WZr3Te8 [No. 44]; rev-vdW-DF2; atomic volume 29.0 Å^3/atom
AgCrZrS4 [P2/m]; PET-OMat-S (machine-learned potential); atomic volume 20.7 Å^3/atom
MnPtPdNi5 [Pmmm]; PBEsol; atomic volume 11.9 Å^3/atom
ordered PtGe0.25Si0.75 [No. 31]; PBEsol; atomic volume 15.2 Å^3/atom
gray tin (Sn); PBE; atomic volume 37.2 Å^3/atom; vs experimental value: volume = 34.19 Å³/atom (diffraction)
beta-TaNO [No. 14], uniaxial strain ε = +2% along [100]; PBE; atomic volume 11.0 Å^3/atom; vs experimental value: unstrained TaNO (P21/c): volume = 10.66 Å³/atom (diffraction)
ordered Sn0.25Si0.75O2 [No. 71]; PBE; atomic volume 9.2 Å^3/atom
γ-CuCl, initial symmetry R3m; GFN1-xTB (tight binding); atomic volume 20.9 Å^3/atom; vs experimental value: volume = 19.90 Å³/atom (diffraction)